Q: What does DFT-r2SCAN give for Na3Ru4O12 in R-3m?
A: The maximum on-site magnetic moment is 1.34 μB, the volume magnetization μ_0M is 0.23 T, the spin polarization ratio at the Fermi energy (absolute value) is 56 % and the ferromagnetic stabilization energy relative to the lowest competing magnetic order is -90 meV per magnetic atom.

Task: estimate the r2SCAN+U result for perovskite calcium manganite in Pnma.
Answer: calculated E_g (direct) 1.62 eV
In experiments on it, the optical gap is 1.55 eV (at room temperature, from the onset of optical conductivity).

Task: estimate the DFT-r2SCAN result for PdCr2O4 in I41/amd.
Answer: V/N 11.0 Å³ per atom

Task: estimate the r2SCAN with spin-orbit coupling result for YAcPdSe2S in Cmcm.
Answer: VBM spin splitting (r2SCAN) 0.000 meV, r2SCAN-calculated Rashba SOC parameter α of the VB edge 0.00 eV Å, CBM spin splitting (r2SCAN) 0.000 meV, r2SCAN Rashba coefficient α_R at the CBM 0.00 eV Å and valley splitting at the valence band maximum (r2SCAN) 0.000 meV

Q: What does r2SCAN+U give for CaBiO2Cl in P21/m?
A: The total magnetic moment per atom is 0.00 μ_B/atom.

Q: What does DFT-r2SCAN give for ZnCo2Ti3N3 in P4/mmm?
A: The ΔE_f is -1.24 eV atom⁻¹.

Q: What does DFT-r2SCAN give for Cu3PdO4 in P42/m?
A: The V/N is 10.4 Å³ per atom.

Task: estimate the DFT-r2SCAN result for Ce2Mn9Fe8 in R-3m.
Answer: V/N 15.0 Å³ per atom

Task: estimate the r2SCAN+U result for HgZn3CrCl8 in C2.
Answer: ρ 3.77 g cm⁻³ and energy above the lowest-energy combination of other phases 45 meV atom⁻¹

Q: What does DFT-r2SCAN give for KHf2Se6 in Immm?
A: The V/N is 24.7 Å³ per atom.

Task: estimate the BEEF-vdW result for antiperovskite La3SnC.
Answer: V/N 28.6 Å³ per atom

Q: What does DFT-PBE give for Eu2NBr2 in P-3m1?
A: The V/N is 27.7 Å³ per atom.